Computed values

Q: What does DFT (PBEsol) give for the (110) surface of Sn3Si in I-42d (11.2 Å film)?
A: The mean NN distance is 2.728 Å, the z$_{max}$ − z$_{min}$ of the slab's atomic positions is 9.367 Å and the minimum distance between any two atoms is 2.688 Å.

Q: What does DFT (PBE) give for the (11-20) surface of Pb2CGe in R3m (8.1 Å film) (remark: doubtful: the cells may differ in a second way, such as a distortion that only some of them made, so their differences needn't come from the stated change)?
A: The electronic density of states near the Fermi level (within about 0.2 eV) is 0.331 states/eV per atom.

Task: estimate the DFT (PBE) result for Au$_{2}$CdInSn in P$\bar{6}$m2.
Answer: electronic density of states near the Fermi level (within about 0.4 eV) 0.354 states/eV per atom

Q: What does vdW-DF-cx give for the (100) tetragonal WO$_{3}$ surface in P4/ncc (d$_{slab}$ = 13.1 Å) (remark: doubtful: it includes the strain energy of another functional's geometry)?
A: The surface energy σ is 1.10 J m⁻².

Q: What does GFN1-xTB (tight binding) give for Bi at the Ge position ($\mathrm{Bi_{Ge}}$) (site 2 of 2) in ordered Ge$_{0.375}$Si$_{0.625}$ in Pmm2 (doped at 1 in 12, biaxially strained by +1.5% in the (001) plane)?
A: The calculated E$_{gap}$ (HOMO-LUMO) is 0.000 eV.

Task: estimate the PET-OMat-S (machine-learned potential) result for BaHfCCl in R3m.
Answer: elastic stiffness c44 26.03 GPa, Voigt-Reuss-Hill Poisson ratio ν$_{VRH}$ 0.254, v$_{L}$ (polycrystal) 4.089 km s⁻¹, S-wave velocity of the polycrystalline material 2.348 km s⁻¹ and Θ$_{D}$ (elastic) 281.2 K

Q: What does DFT (PBEsol) give for YSe in Immm?
A: The cell volume per atom is 23.0 Å3/atom.
Measurements on YSe (Fm-3m) find a volume of 23.19 Å³/atom (diffraction).

Q: What does DFT (PBE) give for a neutral In vacancy ($\mathrm{V_{In}}$) in InGa$_{2}$N$_{3}$ in P6$_{3}$mc (supercell size: 36 atoms)?
A: The total magnetic moment per cell is 3 μB and the maximum site-projected spin moment is 0.491 μB.

Task: estimate the DFT (PBE) result for a neutral Ga vacancy ($\mathrm{V_{Ga}}$) in a sheet of NiGa$_{2}$S$_{4}$ (28-atom cell, μ$_{i}$ = μ$_{i}$(pure element)).
Answer: defect formation enthalpy ΔH$_{f}$ 2.71 eV

Q: What does DFT (PBEsol) give for the (10$\bar{1}$0) ordered Sc$_{0.5}$In$_{0.5}$N surface in R$\bar{3}$m (d$_{slab}$ = 3.7 Å)?
A: The calculated bandgap is 0.44 eV.

Q: What does PBE+D4 give for Ga4TeSeS2 in P3m1?
A: The calculated maximum gap around the Fermi energy is 0.390 eV and the calculated E$_{gap}$ (HOMO-LUMO) is 0.390 eV.

Q: What does DFT-LDA give for tetragonal WSi$_{2}$ (-3.6% biaxial strain in the (001) plane)?
A: The electronic density of states near the Fermi level (within about 0.4 eV) is 0.158 states/eV per atom.